- HfPt9Zn2 (P4/mmm), Ni substituting for Pt (site 3 of 4), 1 in 18: r2SCAN meta-GGA DOS within ~0.4 eV of E<sub>F</sub> 0.691 states/eV per atom
- B<sub>2</sub>BaO<sub>6</sub>V (R-3): r2SCANh calculated HOMO-LUMO energy gap ΔE<sub>HL</sub> 1.912 eV, largest atomic spin magnetic moment 0.887 μ_B
- ordered Ta<sub>0.5</sub>Nb<sub>0.5</sub>W (P4/mmm): r2SCAN+SOC enthalpy of formation -0.06 eV atom⁻¹
- AlAuScZn (F-43m), (110) slab, film thickness 11.4 Å: HSE06 hybrid DFT vacuum work function 4.16 eV
- PTe<sub>2</sub>Ti<sub>2</sub> (R-3m), free-standing 2D crystal, layer number N = 1: r2SCAN+D3(BJ) enthalpy of formation -0.99 eV atom⁻¹
- Al<sub>5</sub>BaNiPt (Imm2): DFT (PBEsol) (remark: without LO-TO splitting) maximum zone-center phonon frequency (no LO-TO splitting) 439 1/cm
- ILi<sub>2</sub>NiO<sub>6</sub> (R3), platinum substitutional on nickel, 1 out of 4: PBEsol+DMFT largest lasting magnetic moment of any d shell in the paramagnetic regime 1.593 μ_B, largest unscreened (instantaneous) d-shell local moment 1.745 μ_B
- CsF<sub>3</sub>Sn (Pnma), neutral vacant fluorine site (site 2 of 3), simulation box of 40 atoms: r2SCAN+D3(BJ)-ATM calculated max. energy gap near E<sub>F</sub> 2.036 eV, calculated HOMO-LUMO energy gap ΔE<sub>HL</sub> 1.273 eV
- GaAl3As3Sb (P3m1): TPSS average electron effective mass 0.09 m0
- BiMgMn<sub>2</sub>Pd<sub>4</sub> (C2/m): DFT (PBEsol) average volume per atom 16.1 A^3/atom
- BaMnO<sub>6</sub>W (P312), neutral vacant oxygen site, relative to the pure elements, supercell of 27 atoms: HSE06 hybrid DFT defect formation energy 1.69 eV
- fluorite CaF<sub>2</sub>, manganese substitutional on calcium, 1 out of 8: B1WC calculated max. energy gap near E<sub>F</sub> 6.427 eV, calculated HOMO-LUMO energy gap ΔE<sub>HL</sub> 6.427 eV, total magnetic moment per cell 5 μ_B, largest atomic spin magnetic moment 4.657 μ_B; vs experiment: undoped CaF2 (Fm-3m): band gap = 11.8 eV
- Hf<sub>5</sub>In (P-62m): HSE06 hybrid DFT (remark: doubtful: it includes the strain energy of another functional's geometry) enthalpy of formation -0.07 eV atom⁻¹
- FeIr<sub>12</sub>Mn<sub>3</sub> (Im-3m): SevenNet-0 (machine-learned potential) enthalpy of formation -0.12 eV atom⁻¹
- Cu<sub>3</sub>Sc<sub>2</sub> (I4/mmm): HSE06 hybrid DFT DOS within ~0.4 eV of E<sub>F</sub> 0.468 states/eV per atom
- Lu<sub>4</sub>O<sub>9</sub>Sr<sub>3</sub> (R3): DFT (PBEsol) average electron effective mass 0.39 m0
- CoPt<sub>3</sub> (R-3m): MEAM (force field) average volume per atom 14.4 A^3/atom; vs experiment: CoPt3 (Pm-3m): volume = 14.06 Å³/atom (diffraction)
- CZnZr<sub>2</sub> (Cmcm), (001) slab, film thickness 6.8 Å: r2SCAN meta-GGA average nearest-neighbor distance 2.364 Å, z<sub>max</sub> − z<sub>min</sub> of the slab's atomic positions 4.681 Å, smallest interatomic separation 2.269 Å
- Al<sub>2</sub>AsBP<sub>2</sub> (P3m1), silicon substitutional on arsenic (next to 4 Al), 1 out of 8: r2SCAN meta-GGA unit-cell edge length a 3.692 Å, length of lattice vector c 18.63 Å, average distance from the dopant site to its 4 nearest neighbors 2.382 Å, per-atom volume change ΔV/V<sub>0</sub> -0.272 %
- AlO<sub>6</sub>TaTi (P4<sub>2</sub>nm): DFT (PBEsol) enthalpy of formation -3.05 eV atom⁻¹
- In<sub>2</sub>SnTi<sub>5</sub> (I4/mmm): SevenNet-0 (machine-learned potential) (remark: without LO-TO splitting) maximum zone-center phonon frequency (no LO-TO splitting) 203 1/cm
- MgNiP (P4/nmm), (100) surface, 7.5 Å film: r2SCAN+rVV10 DOS within ~0.2 eV of E<sub>F</sub> 0.534 states/eV per atom
- C<sub>2</sub>Nb<sub>3</sub>P<sub>2</sub>Ti (P3m1), sulfur substitutional on phosphorus (next to 3 Nb and 3 Ti), 1 out of 8: rev-vdW-DF2 DOS within ~0.4 eV of E<sub>F</sub> 0.313 states/eV per atom
- NiAg2Zn5 (I4/mmm), neutral Zn vacancy (12-fold site), 32-atom cell: r2SCAN meta-GGA DOS within ~0.4 eV of E<sub>F</sub> 0.262 states/eV per atom
- CaCu<sub>2</sub>GeS<sub>4</sub> (I-42m): PET-OMat-S+D3(BJ) (machine-learned potential) second-order elastic constant C<sub>44</sub> 20.79 GPa, Voigt-Reuss-Hill Poisson ratio ν<sub>VRH</sub> 0.384, longitudinal wave velocity of the polycrystalline aggregate 4.538 km s⁻¹, aggregate shear-wave velocity V<sub>S</sub> 1.970 km s⁻¹, elastic-constant Debye temperature T<sub>D</sub> 245.4 K
- CrMn<sub>2</sub>Ni (P4/mmm): r2SCAN meta-GGA (remark: doubtful) net magnetic moment μ 1.25 μ_B/atom
- LiRbSe (P4/nmm), neutral vacant lithium site, relative to the pure elements, supercell of 24 atoms: r2SCAN meta-GGA (remark: doubtful: it includes the strain energy of another functional's geometry) defect formation energy 3.19 eV
- As<sub>2</sub>Se<sub>3</sub> (C2/m), neutral vacant arsenic site (3-fold site), As-rich environment, 30 atoms per supercell: rev-vdW-DF2 (remark: doubtful: the cell's symmetry or starting geometry may have kept it from a lower structure) defect formation energy 2.06 eV
- ilmenite NiO<sub>3</sub>Ti (R-3), molybdenum substitutional on titanium, 12.5% Mo-doped: HSE06 hybrid DFT (remark: not the ground state; doubtful) calculated max. energy gap near E<sub>F</sub> 1.672 eV, calculated HOMO-LUMO energy gap ΔE<sub>HL</sub> 1.672 eV, total magnetic moment per cell 14 μ_B, largest atomic spin magnetic moment 1.713 μ_B
- In2SnSiO6 (P31m): HSE06 hybrid DFT calculated energy gap 2.84 eV
- Al<sub>7</sub>RhRu<sub>6</sub> (P4/mmm): DFT (PBEsol) DOS within ~0.4 eV of E<sub>F</sub> 0.690 states/eV per atom, modulus of rigidity (Hill average) 115.8 GPa, isotropic Young's modulus in the Voigt–Reuss–Hill (VRH) scheme 295.3 GPa, second-order elastic constant C<sub>11</sub> 344.3 GPa, second-order elastic constant C<sub>12</sub> 156.0 GPa, second-order elastic constant C<sub>13</sub> 155.3 GPa
- BaVS2O8 (R-3), neutral S vacancy, 36-atom cell: HSE06 hybrid DFT mean outward relaxation of the nearest neighbours around the defect 0.364 Å, largest displacement magnitude among host-lattice atoms 0.602 Å